PBEsol gives lanthanum yttrium indium germanide (LaYInGe) in Amm2 a DOS near E_F (about ±0.4 eV) of 0.767 states/eV per atom and a highest Γ-point phonon frequency of the simulation cell of 176.7 cm^-1.
r²SCAN+D3(BJ) predicts that Br3 Te1 in Cm has a lowest zone-centre optic mode frequency (negative when imaginary) of 31.04 cm^-1.
LDA predicts that calcium gold aluminum silicide (CaAuAlSi2) in I-4m2 has a calculated bandgap of 0.00 eV.
r²SCAN predicts that RuB2-type osmium diboride has an electron-phonon resistivity at 300 K of 25.9 uOhm cm. As measured, OsB2 (Pmmn) has a resistivity of 36 μΩ cm (orthorhombic, ceramic, 300 K, four-probe ac resistivity).
r²SCAN gives NbRuSi in P-6m2 (on the lattice of NbRuGe) (remark: without LO-TO splitting) a highest optical phonon frequency at Γ of 326 cm^-1.
r²SCAN predicts that D019 Ni3Sn (remark: without LO-TO splitting) has a highest optical phonon frequency at Γ of 270 cm^-1.
vdW-DF predicts that Bi1 O6 Sb1 Sr2 in R-3 has an electron effective mass m* of 0.49 m0.
HSE06 predicts that HfTiSi2O8 in C222 has a calculated min. direct gap of 4.049 eV.
r²SCAN predicts that dolomite-type BaB2SnO6 (ε_biax = -1.5% in the (0001) plane, all other strains zero) has a static dielectric constant κ of 9.9. As measured, unstrained BaB2SnO6 (R-3) has a static permittivity of 8.5 (low-temperature cofired ceramic).
LDA predicts that barium strontium gold phosphide (BaSrAuP) in F-43m has a lowest zone-centre optic mode frequency (negative when imaginary) of 83.85 cm^-1.
MACE-MPA-0 (machine-learned potential) predicts that CdMgZn3STe4 in Cm has a formation energy of -0.61 eV atom⁻¹.
r²SCAN+D3(BJ)-ATM predicts that RbK2Ag3Sb2 in R-3m has a calculated bandgap of 1.45 eV.
PBEsol predicts that Ag2CdSnBr6 in R3 (on the lattice of Na2CdSnBr6) has a mean nearest-neighbour distance of 2.835 angstrom and a ⟨d_NN⟩ (Ag site, 6-fold coordination) of 2.916 angstrom.
GAM gives MgZrNi2 in P4/mmm a DOS near E_F (about ±0.2 eV) of 0.790 states/eV per atom, a ⟨v_F⟩ of 4.009 10⁵ m/s, a Voigt–Reuss–Hill shear modulus of 46.99 GPa, an E_Hill of 120.8 GPa, an elastic stiffness constant C11 of 134.7 GPa and an elastic stiffness constant C12 of 77.95 GPa.
r²SCAN+SOC gives Cu3Au-type Mn3Ge (uniaxial strain ε = +1.2% along [001]) a DOS near E_F (about ±0.2 eV) of 0.631 states/eV per atom, a largest on-site spin moment of 3.199 μB and a largest orbital moment magnitude on any atom of 0.004 μB. When unstrained Mn3Ge (Pm-3m) is measured, the ordered moment is 0.87 μB (powder, for Mn, saturation magnetisation per Mn).
MS-PBEl gives tungsten indium oxide (WInO4) in Cmmm (+2% equibiaxial strain in (001)) a DOS near E_F (about ±0.2 eV) of 0.197 states/eV per atom, a strain-induced change in total energy of 8.404 meV/atom and a mean in-plane stress σ_∥ (positive = tensile) of 5.771 GPa.